Rb2Au3 (Immm): calculated and measured properties

### Volume
| source | value | notes |
|---|---|---|
| PBE | 30.5 Å³/atom | calculated |
| r²SCAN+rVV10 | 28.29 Å³/atom | calculated |
| r2SCAN | 29.16 Å³/atom | calculated |
| measured | 28.51 Å³/atom | diffraction |